Calculated properties

Q: What does PBE give for Ge₅Si₇ (Cm)?
A: The calculated smallest direct gap is 0.632 eV.

Q: What does HSE06 give for Ge₃TiO₈ (C2/m)?
A: The calculated smallest direct gap is 3.804 eV.

Q: What does GW (G0W0@PBE) give for Na2SrSnO4 (P-6m2) (-0.8% uniaxial strain along [0001])?
A: The calculated smallest direct gap is 2.605 eV.

Task: estimate the GW (G0W0@PBE) result for CsSnClI2 (Pmmm) (-0.5% uniaxial strain along [010]).
Answer: calculated smallest direct gap 2.718 eV

Q: What does HSE06 give for MoAsF (R3m) (+1.5% strain applied along the [1-100] axis)?
A: The calculated smallest direct gap is 2.151 eV.

Q: What does r2SCAN give for Mg₃CTe (Pm-3m) (under biaxial strain of -2.4% in the (001) plane)?
A: The calculated smallest direct gap is 0.887 eV.

Q: What does PBEsol give for Ge₂Sb₂Se₂Te₃ (Cm)?
A: The calculated smallest direct gap is 0.302 eV.

Task: estimate the GLLB-SC result for the cesium lead tin bromide Cs₂PbSnBr₆ (P4/mmm) ((110) in-plane biaxial strain of +2.4%, no out-of-plane cell relaxation).
Answer: calculated smallest direct gap 2.335 eV

Experiment gives V2O5 (Pmmn) a smallest direct gap of 2.3 eV (powder, diffuse reflectance).
Task: estimate the HSE06 result for V2O5 (Pmmn).
Answer: calculated smallest direct gap 3.429 eV

Q: What does HSE06@PBE give for a 2D slab of GeSn₃O₄?
A: The calculated smallest direct gap is 3.592 eV.

Q: What does HSE06 give for TaNS (P2₁/c)?
A: The calculated smallest direct gap is 0.643 eV.

Q: What does r2SCAN give for the scandium tantalum oxide ScTaO₄ (P-4m2)?
A: The calculated smallest direct gap is 3.300 eV.